We ran HSE06 on Ba2ZrPbO6 (space group P4/mmm) and found that its theoretical E<sub>g</sub>^dir is 2.167 eV.
We ran PBEsol on CsKTe (space group F-43m) and found that its theoretical E<sub>g</sub>^dir is 2.247 eV.
We ran B3LYP on Cu<sub>2</sub>WS<sub>2</sub>Se<sub>2</sub> (space group P2) and found that its theoretical E<sub>g</sub>^dir is 2.677 eV.
We ran HSE06@PBE on Li<sub>2</sub>PdH<sub>4</sub> (space group I4/mmm) ((001) in-plane biaxial strain of +3%) and found that its theoretical E<sub>g</sub>^dir is 3.290 eV.
We ran HSE06 on In<sub>3</sub>BN<sub>4</sub> (space group Cm) and found that its theoretical E<sub>g</sub>^dir is 1.046 eV.
When cubic dirubidium sulfide ((001) in-plane biaxial strain of -3%) is calculated with GW (G₀W₀@LDA), the theoretical E<sub>g</sub>^dir is 3.986 eV.
When Zn4SSeTe2 (space group Pm) is calculated with PBE+D3, the theoretical E<sub>g</sub>^dir is 0.374 eV.
We ran HSE06 on a freestanding sheet of CdZnF<sub>4</sub> and found that its theoretical E<sub>g</sub>^dir is 6.204 eV.
We ran r2SCAN on alpha-lithium metagallate and found that its theoretical E<sub>g</sub>^dir is 5.015 eV. Measurements on LiGaO2 (orthorhombic, Pna21) find a band gap of 5.6 eV.
When a freestanding sheet of MoSeTe (uniaxial strain ε<sub>yy</sub> = -1.2%, y in-plane and ⊥ shortest lattice vector) is calculated with HSE06@PBE, the theoretical E<sub>g</sub>^dir is 1.646 eV.
When HfO2 (space group P42/nmc) (+1% uniaxial strain along [001]) is calculated with GW (G₀W₀@PBE), the theoretical E<sub>g</sub>^dir is 6.259 eV. Measurements on unstrained HfO2 (monoclinic, P21/c) find a smallest direct gap of 5.61 eV (powder, 300 K, diffuse reflectance).
We ran r2SCAN on SbNbF<sub>8</sub> (space group C2/m) (remark: doubtful: the gap is so narrow that the bands may be crossed or inverted) and found that its theoretical E<sub>g</sub>^dir is 0.787 eV.